{"formula": "In- and Ta-codoped o-ZrO2 (Pca2₁), In at 6.25% and Ta at 6.25% of the cation sublattice", "case": "σ = 0, one Zr28In2Ta2O64 SQS supercell, coherent polarization reversal with polar/spacer layer exchange", "xc": "HSE06 on r²SCAN+rVV10 geometries", "remark": "not checked against measurements; may be too low, as this method's own top may lie elsewhere; another path to the same state is lower", "energy barrier for polarization reversal [meV per formula unit]": 35.0}
{"formula": "amorphous SiO2 with 4.1 OH per nm²", "case": "reaction O-H* + MoCl5 → O-MoCl4* + HCl at a full inhibitor layer of (tert-butyl)(dimethylamino)dimethylsilane (bound by SiMe2(tBu)(NMe2) + H* → SiC6H15* + C2H7N; 2.1 per nm²), 1.45 nm² cell, gas at 10 Pa", "xc": "transition-state theory on HSE06-D3(BJ)//r²SCAN+rVV10", "remark": "not checked against measurements; one patch of a glass that a learned potential made; the slab has a lower form; with estimated vibrations", "log10 of the net rate per site in s⁻¹ at 250 °C, ignoring competing reactions": -7.0, "log10 of the net rate per site in s⁻¹ at 400 °C, ignoring competing reactions": -5.8, "log10 of the net rate per site in s⁻¹ at 550 °C, ignoring competing reactions": -4.9}
{"formula": "a-InGaZnO4 (cooling rate 3 K/ps)", "case": "Zn atom (bonded to 4 O; 3.94 Å from the defect) at an O vacancy holding one H (charge -1; as H on metal; the missing O was bonded to 2 In and 1 Ga; nearest metals Ga at 1.5 Å, In at 1.8 Å, In at 2.3 Å, Zn at 3.1 Å and Zn at 3.2 Å)", "xc": "HSE06 on r²SCAN geometries", "remark": "such values missed their lab check; a learned potential made the glass; it may ionize in a larger cell; metals trap two of the electrons, and in HSE06 such forms are almost never as stable as charge +1", "⁶⁷Zn C_Q [MHz]": 11.6}
{"formula": "YIr2Si2", "sg": "No. 139", "xc": "RPBE", "a-axis length [Å]": 4.1005, "unit-cell parameter c [Å]": 10.0376, "observed": "a = 4.048 Å (ThCr2Si2-type (low-temperature polymorph), 300 K, powder XRD)"}